Computed values

At the PBEsol+D3(BJ) level, Cd2Hg4S3Se3 in P3m1, #156 (+2.4% biaxial strain in the (0001) plane) shows a calculated band gap of 0.00 eV.
According to HSE12s, CsHgNO3Cl2 in P63/mmc has a calculated band gap of 5.29 eV. Experimentally, it has a band gap of 3.1 eV.
According to N12-SX, Ga4Al2As3Sb3 in P3m1 (-1.5% biaxial strain in the (0001) plane) has a calculated band gap of 0.52 eV.
At the LDA level, In2Ga2NSb3 in R-3m, #166 shows a calculated band gap of 0.00 eV.
According to r²SCAN+SOC, Y2PbC in P63/mmc, #194 has a calculated band gap of 0.00 eV.
At the PBEsol level, Y2ScInAs4 in I-4m2 shows a calculated band gap of 0.00 eV.
At the r²SCAN+rVV10 level, CoZr4N5 in I4/m, #87 (spins alternating (101) planes) shows a calculated band gap of 0.00 eV.
At the DD-r²SCANH level, InGa2Al3As6 in P3m1, #156 shows a calculated band gap of 1.43 eV.
At the RS-DDH level, calcium carbonate in R32, #155 shows a calculated band gap of 8.76 eV.
According to HSE06, K2ZrCu2S4 in C2/m (on the lattice of K2ThCu2S4) has a calculated band gap of 1.31 eV.
According to HSE06, Rh4PtNi in Pm, #6 has a calculated band gap of 0.00 eV.
According to HSE06, Ni3Co4Pt3 in P3m1, #156 has a calculated band gap of 0.00 eV.